{"formula": "α-GeSe", "sg": "Pnma", "case": "sheet, 2 layers", "xc": "DFT-r2SCAN", "ionisation energy [eV]": 4.70, "experiment": "GeSe (orthorhombic (GeS-type, Pnma)): ionisation energy = 5.47 eV (photoemission)"}
{"formula": "(11-20) rhombohedral Al2CS surface", "sg": "R3m, No. 160", "case": "t_film = 10.4 Å", "xc": "DFT-r2SCAN", "ionisation energy [eV]": 4.82}
{"formula": "Cs2O", "sg": "R-3m", "case": "(11-20) surface, 8.5 Å film", "xc": "DFT-PBE", "ionisation energy [eV]": 2.03}
{"formula": "MgZnO2", "sg": "P3m1", "case": "(11-20) surface, 6.5 Å film", "xc": "DFT-r2SCAN", "ionisation energy [eV]": 5.94}
{"formula": "alpha-tin selenide", "case": "sheet, 1-layer-thick film", "xc": "DFT (LDA)", "ionisation energy [eV]": 4.57, "experiment": "SnSe (orthorhombic (GeS-type, Pnma)): ionisation energy = 4.92 eV ((100) face, XPS secondary cut-off)"}
{"formula": "(11-20) trigonal AuAsTe2 surface", "sg": "P3m1, No. 156", "case": "t_film = 7.0 Å", "xc": "DFT-PBE", "ionisation energy [eV]": 4.29}
{"formula": "(100) orthorhombic Ga2NAs surface", "sg": "Pmn21, No. 31", "case": "t_film = 5.4 Å", "xc": "PBEsol+D3(BJ)", "ionisation energy [eV]": 5.24}
{"formula": "(11-20) rhombohedral BiInAsSb surface", "sg": "R3m, No. 160", "case": "t_film = 4.1 Å", "xc": "DFT-PBE", "ionisation energy [eV]": 4.22}
{"formula": "(110) zircon-type lanthanum vanadate surface", "case": "t_film = 10.5 Å", "xc": "DFT (LDA)", "ionisation energy [eV]": 7.41}
{"formula": "zinc-blende BP", "sg": "F-43m", "case": "(110) surface, 11.3 Å film", "xc": "HSE06@PBE", "ionisation energy [eV]": 5.99}
{"formula": "(11-20) rhombohedral scandium indium oxide ScInO3 surface", "sg": "R3c, No. 161", "case": "t_film = 5.4 Å", "xc": "vdW-DF-cx", "ionisation energy [eV]": 5.90}
{"formula": "(110) zincblende cadmium sulfide surface", "sg": "F-43m, No. 216", "case": "t_film = 6.3 Å", "xc": "PBE+D3(BJ)", "ionisation energy [eV]": 5.91, "experiment": "CdS (phase not stated): ionisation energy = 6.7 eV (single crystal, (110) face, 1x1 surface)"}
{"formula": "RbCl", "sg": "Pm-3m", "case": "(110) surface, 11.0 Å film", "xc": "LAK", "ionisation energy [eV]": 5.87}
{"formula": "orthorhombic zirconia (ZrO2)", "sg": "Pnma, No. 62", "case": "(010) slab, t_film = 6.8 Å", "xc": "PBE0@PBE", "ionisation energy [eV]": 7.31}
{"formula": "(110) orthorhombic ordered HgSe0.5Te0.5 surface", "sg": "Pmc21, No. 26", "case": "t_film = 7.8 Å", "xc": "r2SCAN+rVV10", "ionisation energy [eV]": 5.26}
{"formula": "(0001) hexagonal diamond silicon surface", "sg": "P63/mmc, No. 194", "case": "12.7 Å film with H-terminated surfaces", "xc": "HSE06@PBE", "ionisation energy [eV]": 4.87}
{"formula": "trigonal ordered GaTe0.5Se0.5", "sg": "P3m1, No. 156", "case": "sheet, 1-layer-thick film", "xc": "PBE0@PBE", "remark": "doubtful", "ionisation energy [eV]": 6.18}
{"formula": "ordered MoS1.5Te0.5", "case": "sheet", "xc": "DFT-r2SCAN", "ionisation energy [eV]": 5.62}
{"formula": "(11-20) trigonal Al2NP surface", "sg": "P3m1, No. 156", "case": "t_film = 8.7 Å", "xc": "DFT-PBE", "ionisation energy [eV]": 5.07}
{"formula": "stishovite (silica)", "sg": "P42/mnm, No. 136", "case": "(100) slab, t_film = 10.5 Å", "xc": "HSE06@PBE", "ionisation energy [eV]": 10.00, "experiment": "SiO2 (amorphous): ionisation energy = 9.4 eV"}
{"formula": "monoclinic Bi2Sb2SeTe5", "sg": "Pm, No. 6", "case": "sheet, 2 ML", "xc": "rVV10", "remark": "doubtful", "ionisation energy [eV]": 5.08}
{"formula": "CaBr2", "case": "neutral Br vacancy in a sheet, 36-atom cell", "xc": "DFT-r2SCAN", "remark": "doubtful", "ionisation energy [eV]": 4.31}
{"formula": "(010) monoclinic GaAl3PSb3 surface", "sg": "Cm, No. 8", "case": "t_film = 6.3 Å", "xc": "PW91", "ionisation energy [eV]": 4.87}
{"formula": "rhombohedral ordered InTe0.5Se0.5", "sg": "R3m, No. 160", "case": "sheet, 3 ML", "xc": "r2SCAN+D4", "remark": "doubtful", "ionisation energy [eV]": 5.03}